Computed values

Task: estimate the HSE06 hybrid DFT result for cubic Co4FeRu3 intermetallic (Im-3m).
Answer: heat of formation -0.23 eV/atom

Q: What does G0W0+BSE give for monoclinic zirconium(IV) molybdate (C2/c) (+2% uniaxial strain along [100])?
A: The Eb (lowest direct exciton) is 0.915 eV, the spectral position of the lowest-energy bright exciton is 4.161 eV and the refractive index at 589 nm including excitonic effects is 2.304.

Q: What does GW (G₀W₀@r2SCAN) give for monoclinic Ca2Sn3PbTe6 (calcium tin lead telluride) (C2)?
A: The calculated Eg is 1.07 eV.

Task: estimate the DFT-LDA result for Ag3Ge (Pm-3m).
Answer: elastic constant C44 36.71 GPa, ν_VRH 0.395, longitudinal wave speed cL in a polycrystal 3.982 km s⁻¹, aggregate shear-wave velocity VS 1.661 km s⁻¹ and elastic-constant Debye temperature TD 220.7 K

Task: estimate the AM05 result for Mo2RhC (P63/mmc).
Answer: calculated Eg 0.00 eV

Q: What does HSE06 hybrid DFT give for CaAl2Si2-type BaCd2As2 (P-3m1) (at 1 GPa)?
A: The calculated lowest direct bandgap is 1.018 eV.
As measured, BaCd2As2 (P-3m1) at ambient pressure has a band gap of 0.73 eV (powder, photoluminescence).

Task: estimate the WC result for alpha-PbO2-type germanium(IV) oxide (+1.8% shear strain between [001] and [010]).
Answer: calculated lowest direct bandgap 2.128 eV
As measured, unstrained GeO2 (rutile, P42/mnm) has a band gap of 4.68 eV (10 K, optical absorption).

Task: estimate the r2SCAN meta-GGA result for orthorhombic Li3TaSe2Te2 (Cmm2).
Answer: unit cell dimension a 8.789 Å, unit cell dimension b 9.458 Å, c 6.446 Å, volumetric mass density 3.812 g cm⁻³, average nearest-neighbor distance ⟨dNN⟩ 2.530 Å and min. Li–1NN distance 2.594 Å

Q: What does HSE06 hybrid DFT give for Mg8SeSTe6 (Pm) (-1% uniaxial strain along [010])?
A: The calculated lowest direct bandgap is 3.253 eV, the total energy per atom referenced to zero strain is 0.395 meV per atom and the uniaxial stress (+ tensile, − compressive) is -0.410 GPa.

Task: estimate the CHGNet 0.3.0 (machine-learned potential) result for rhombohedral KSmSe2 (potassium samarium selenide) (R-3m) (at 1 GPa) (remark: without LO-TO splitting).
Answer: top zone-centre optical mode 144 cm^-1

Q: What does HSE06 hybrid DFT give for monoclinic ZnGePAs (Cc)?
A: The maximum phonon frequency at Γ (simulation cell) is 384.8 cm^-1.

Task: estimate the r2SCAN meta-GGA result for rhombohedral ordered PbSe0.75Te0.25 (R-3m).
Answer: heat of formation -0.63 eV/atom